Simulation summary

With PBEsol, we obtain for Sc2O3 in R3m a formation energy of -3.5 eV per atom. In the lab, Sc2O3 (cubic, Ia-3) shows a formation enthalpy of -1909 kJ/mol, or -3.957 eV/atom.

Calculations on HfZr4CN4 in No. 160 with MACE-MPA-0 (machine-learned potential) yield a formation energy of -1.6 eV per atom.

With vdW-DF2, we obtain for Co4NiCu in No. 174 (remark: doubtful: it includes the strain energy of another functional's geometry) a formation energy of 0.2 eV per atom.

With r²SCAN, we obtain for LaRh2Si2 in I4/mmm a formation energy of -1.1 eV per atom.

Calculations on Pb6SSeTe4 in Cm with MACE-MPA-0 (machine-learned potential) yield a formation energy of -0.5 eV per atom.

With revTPSS, we obtain for MnAu3 in No. 221 (remark: not the ground state) a formation energy of 0.0 eV per atom.

With r²SCAN, we obtain for Zr4O4TeS3 in No. 107 (remark: doubtful: it includes the strain energy of another functional's geometry) a formation energy of -2.7 eV per atom.

Calculations on Li2MgI4 in No. 2 with PBEsol yield a formation energy of -1.3 eV per atom.

Calculations on Hf5SnN8 in F-43m with PBEsol yield a formation energy of -1.4 eV per atom.

Calculations on Ni6Ag2SnPb11 in No. 6 with PBEsol yield a formation energy of 0.1 eV per atom.

Calculations on VTaGe in No. 139 with r²SCAN yield a formation energy of -0.1 eV per atom.

Calculations on SnSSe in No. 49 with LDA yield a formation energy of -0.2 eV per atom.

Calculations on VMnCo6 in No. 187 with PET-OMat-S (machine-learned potential) yield a formation energy of -0.1 eV per atom.

Calculations on RuSe4 in C2/m with rev-vdW-DF2 yield a formation energy of -0.2 eV per atom.

With PBEsol, we obtain for ordered HgW0.5Mo0.5N2 in No. 187 a formation energy of 0.1 eV per atom.

Calculations on Hf5Zn4Al in No. 123 with HSE06 yield a formation energy of -0.2 eV per atom.

Calculations on kesterite Cu2ZnSnSe4 in I-4 with rev-vdW-DF2 (remark: doubtful: it includes the strain energy of another functional's geometry) yield a formation energy of -0.4 eV per atom. In experiments on it, the formation enthalpy is -392 kJ/mol (calorimetry of direct synthesis from the elements).

With PBEsol, we obtain for Au3SbO4 in No. 218 a formation energy of -0.1 eV per atom.

Calculations on Fe2Co2Ni in No. 160 with SevenNet-l3i5 (machine-learned potential) yield a formation energy of 0.0 eV per atom.

With LDA, we obtain for MgV2B6 in P6/mmm a formation energy of -0.6 eV per atom.

Calculations on Co3Ga2B2 in No. 65 with RPA@r²SCAN (remark: doubtful: it includes the strain energy of another functional's geometry) yield a formation energy of -0.1 eV per atom.

Calculations on Hg4Zn3Te7 in R3m (R3m order with 14% unlike pairs) with PET-OMAD-S (machine-learned potential) yield a formation energy of -0.2 eV per atom.

With SevenNet-0 (machine-learned potential), we obtain for Na2SO3 in No. 14 a formation energy of -1.7 eV per atom. In the lab, Na2SO3 (P-3) shows a formation enthalpy of -1100.8 kJ/mol (298 K).

Calculations on Sc5Ag4Cd in No. 123 with r²SCAN yield a formation energy of -0.3 eV per atom.